Calculated properties

tetragonal ScFe₄Si₂ (space group P4₂/mnm), (001) facet, film thickness 5.6 Å by r²SCAN (remark: doubtful: it includes the strain energy of another functional's geometry) → surface energy 2.10 J/m2
orthorhombic IrIn₂BiO₈ (space group Cmmm), Oᵢ× defect, 24-atom supercell by r²SCAN (remark: not the ground state) → net spin moment of the cell 3.997 μB, largest spin moment on one atom 0.929 μB
cubic Ga₄Bi₃Sb (space group P-43m) by r²SCAN → volume 31.2 Å³/atom
monoclinic Hg₄BiS₂Cl₅ (space group P2₁), Zn_{Hg} defect (site 2 of 4), 1 out of 8 by PBE0-1/3 → theoretical widest gap near the Fermi level 4.523 eV, theoretical gap between filled and empty levels 4.523 eV; vs lab value: undoped Hg4BiS2Cl5 (P21): band gap = 2.52 eV (powder, diffuse reflectance)
tetragonal Ni₄Si (space group I4/m), (110) facet, film thickness 7.7 Å by r²SCAN → work function 4.42 eV
HfZr5C5 (space group P-1) by r2SCAN-L → density of states within about 0.4 eV of the Fermi level 0.317 states/eV per atom
Ti2As (space group P31m), Sc substituting for Ti (12-fold site), 1 in 18 by PBEsol → substitution energy 0.05 eV
orthorhombic ordered Mg₀.₄Zn₀.₆S (space group Imm2) by PET-OMat-S+D3(BJ) (machine-learned potential) → volume 20.5 Å³/atom
monoclinic ordered LaTe₀.₅Se₀.₂₅S₀.₂₅ (space group P2/m) by optB88-vdW (remark: doubtful: the average over energy may be far from the value at the Fermi level itself, and can even change the other way) → density of states within about 0.4 eV of the Fermi level 0.453 states/eV per atom
monoclinic NaErCl₄ (space group P2/c), (001) facet, film thickness 10.2 Å by PBEsol → largest spin moment on one atom 2.835 μB
monoclinic Sc₃AsTe₂ (space group C2/c), (010) facet, film thickness 18.0 Å by r2SCAN+SOC → work function 3.37 eV
monoclinic Y₂Au₂Zn₃ (space group C2/m) by HSE06 → theoretical band gap 0.00 eV
Ba3SrO8 (space group Fmmm) by LDA (remark: doubtful: it includes the strain energy of another functional's geometry) → formation energy -2.29 eV/atom
LaCoGe₂, film, in (001) orientation,, thickness ≈ 8 Å, Cu substituted for the outermost Co by HSE06 → theoretical band gap 0.00 eV
Sc3CoIn (space group P63/mmc), Rh substituting for Co, 1 in 6 by PET-OMat-S (machine-learned potential) → substitution energy -0.65 eV
hexagonal AmCl₃ (space group P6₃/m), (10-10) facet, film thickness 12.7 Å by HSE06 → net magnetic moment 1.50 μB/atom
rhombohedral Ag₄Cu₃ (space group R3m), V_{Cu}× defect (site 1 of 3), 28-atom supercell by r²SCAN → mean outward shift of the defect site's first shell of neighbours -0.018 Å, largest shift of a host atom 0.042 Å
hexagonal CaVGe₃ (space group P6₃/mmc), (10-10) facet, film thickness 15.9 Å by r²SCAN → theoretical band gap 0.00 eV
tetragonal Sr₂Pt₃PdSi₄ (space group P-4m2), Sr_{Pt}× defect (4-fold site), 30-atom supercell by HISS → density of states within about 0.4 eV of the Fermi level 0.339 states/eV per atom
Rb2NbVO2I8 (space group P-1) by PBEsol+DMFT → largest lasting moment of a d shell in the paramagnet 1.327 μB, largest instantaneous moment of a d shell 2.002 μB, mass enhancement of the quasiparticles 2.357
ZnSb2 (space group P21/c) by vdW-DF2 (remark: doubtful: it includes the strain energy of another functional's geometry) → formation energy 0.04 eV/atom
monoclinic TaCrB₂ (space group Pm) by TASK → density of states within about 0.4 eV of the Fermi level 0.458 states/eV per atom
orthorhombic ordered Hf₁.₅Ti₀.₅Pt₃ (space group Amm2) by r²SCAN → mean distance from Ti to its 14 nearest neighbours 3.008 Å
cubic Ti₇Al (space group Fm-3m), V_{Ti}× defect (next to 2 Al and 10 Ti), 32-atom supercell by r²SCAN → density of states within about 0.4 eV of the Fermi level 1.364 states/eV per atom